Simulation summary

Calculations on Hg₃BeSe₂Te₂ (space group Cmm2, no. 35) with PET-OMat-S (machine-learned potential) yield an atomic volume of 29.8 Å³ per atom. When unstrained CuO (C2/c) is measured, the volume is 10.13 Å³/atom (diffraction). With r2SCAN+rVV10, we obtain for CuO (space group P4₂/mmc, no. 131) (under biaxial strain of +4.5% in the (100) plane) an atomic volume of 11.2 Å³ per atom. Calculations on Sr₃BaSbBr₅ (space group Imm2, no. 44) (under biaxial strain of -0.8% in the (010) plane) with r2SCAN meta-GGA yield an atomic volume of 37.3 Å³ per atom. Calculations on Mo₂Ti₂C₃ (space group C2/m, no. 12) with SG4 yield an atomic volume of 11.1 Å³ per atom. Calculations on CdCs₂S₂ (space group Ibam, no. 72) (under biaxial strain of -0.8% in the (010) plane) with DFT (PBEsol) yield an atomic volume of 33.4 Å³ per atom. Calculations on AlZnAsS (space group R3m, no. 160) (under biaxial strain of -1.2% in the (0001) plane) with DFT (PBEsol) yield an atomic volume of 20.7 Å³ per atom. Calculations on Cu₂Pt (space group Cmcm, no. 63) with PET-OMat-S (machine-learned potential) yield an atomic volume of 13.2 Å³ per atom. Calculations on Al₂Hf₃B₄ (space group R32, no. 155) (-0.8% [1-100] uniaxial strain) with r2SCAN+SOC yield an atomic volume of 12.3 Å³ per atom. When SnO2 (P42/mnm) is measured, the volume is 11.92 Å³/atom (diffraction). With HSE06 hybrid DFT, we obtain for SnO₂ (space group Cc, no. 9) an atomic volume of 23.4 Å³ per atom. With PET-MAD-S 1.6 (machine-learned potential), we obtain for SnHgSr (space group P6₃mc, no. 186) (-2% [0001] uniaxial strain) an atomic volume of 28.9 Å³ per atom. Calculations on CdZn2S3 (space group I-4m2) with PET-OMAD-S (machine-learned potential) yield an atomic volume of 20.9 Å³ per atom. With r2SCAN meta-GGA, we obtain for ordered In₀.₂Ga₀.₄Al₀.₄P₀.₆Sb₀.₄ (space group Cm, no. 8) an atomic volume of 24.5 Å³ per atom. With DFT (PBEsol), we obtain for ordered Mg₀.₂₅Cd₀.₂₅Zn₀.₅S (space group I-42m, no. 121) an atomic volume of 21.3 Å³ per atom. Experiment gives unstrained AlN (P63mc) a volume of 10.43 Å³/atom (diffraction). With PET-OMAD-S (machine-learned potential), we obtain for wurtzite AlN (space group P6₃mc, no. 186) (+1% [0001] uniaxial strain) an atomic volume of 10.5 Å³ per atom. As measured, GeO2 (P42/mnm) has a volume of 9.26 Å³/atom (diffraction). Calculations on rutile GeO₂ with PET-OMat-S+D3(BJ) (machine-learned potential) yield an atomic volume of 9.6 Å³ per atom. With HSE06+D3(BJ), we obtain for CTe₂ (space group R-3c, no. 167) an atomic volume of 31.0 Å³ per atom. Experiment gives unstrained Y2AlSi2 (Immm) a volume of 20.17 Å³/atom (diffraction). With DFT-LDA, we obtain for Y2AlSi2 (space group Immm) (-1% biaxial strain in the (001) plane) an atomic volume of 19.0 Å³ per atom. Calculations on AgInSn2 (space group P4/mmm) with BLYP yield an atomic volume of 28.0 Å³ per atom. Calculations on Ru₂GeZn (space group P4/mmm, no. 123) with r2SCAN+rVV10 yield an atomic volume of 13.3 Å³ per atom. Calculations on AlB₄N₅ (space group I-4, no. 82) (pressurized to 8 GPa) with r2SCAN meta-GGA yield an atomic volume of 6.6 Å³ per atom. As measured, unstrained Ta (Im-3m) has a volume of 18.01 Å³/atom (diffraction). With DFT (PBEsol), we obtain for bcc Ta (+1% [001] uniaxial strain) an atomic volume of 17.7 Å³ per atom. Calculations on MoHfS₃Te (space group P3m1, no. 156) (under biaxial strain of -0.8% in the (0001) plane) with rVV10 yield an atomic volume of 22.0 Å³ per atom. With r2SCAN meta-GGA, we obtain for Sr2CaSnTe4 (space group P2/m) an atomic volume of 35.3 Å³ per atom. With DFT (PBEsol), we obtain for Ga₃Ti₄ (space group P6/mmm, no. 191) an atomic volume of 15.3 Å³ per atom.